First-principles data

When strontium niobium nitride (Sr3NbN3) in P6_3/m is calculated with r²SCAN, the electron effective mass m* is 2.90 m_0.

We ran r2SCAN+rVV10 on NH4AsO2 in P2_1/c and found that its volume is 9.2 Å³/atom. In the lab, it shows a volume of 9.80 Å³/atom (293 K, diffraction).

When intermetallic Y4Rh2Cu in R-3m is calculated with r²SCAN, the Y–Rh nearest-neighbor distance is 2.94 Å and the Y–Cu nearest-neighbor distance is 2.97 Å.

We ran r²SCAN on RhAu3Zn7 in Cmcm and found that its volume is 15.3 Å³/atom.

We ran r2SCAN+rVV10 on ZrTa2Te6 in C2/m and found that its DOS at the Fermi level is 0.61 per eV per atom.

We ran r²SCAN on intermetallic ScRhIn2 in Cmcm and found that its DOS at the Fermi level is 0.49 per eV per atom.

We ran r²SCAN on Ir4Si5 in P21/m and found that its mean Ir Bader volume is 20.8 Å³ and its mean Si Bader volume is 9.4 Å³.

When intermetallic TiTaFe2 in P4/mmm is calculated with r²SCAN, the Ti 3d orbital occupancy per atom is 2.9, the occupied Ti 3d band center relative to the Fermi level is -2.13 eV, the Ta 5d orbital occupancy per atom is 4.1, the occupied Ta 5d band center relative to the Fermi level is -2.83 eV, the Fe 3d orbital occupancy per atom is 6.9 and the occupied Fe 3d band center relative to the Fermi level is -2.03 eV.

We ran r2SCAN+rVV10 on rubidium thallium mercury bromide (RbTl2HgBr5) in I4/mcm and found that its volume is 32.5 Å³/atom.

When copper zirconium sulfide (Cu4ZrS4) in I-42m is calculated with r2SCAN shifted to the HSE06 gap, the refractive index extrapolated to infinite wavelength is 2.73, the ion-clamped dielectric constant is 7.43, the real part of the complex refractive index at 589 nm is 2.97, the optical anisotropy Δn in the long-wavelength limit is 0.037, the birefringence Δn at 589 nm is 0.042 and the Abbe coefficient is 8.1.

When intermetallic MgTa3Ru4 in I4/mmm is calculated with r²SCAN, the size of the Ru NMR quadrupolar coupling C_Q is 2.35 MHz and the max. NQR freq. (Ru) is 0.629 MHz.

We ran HSE on VOBrCl in C2 and found that its computed energy gap is 2.78 eV.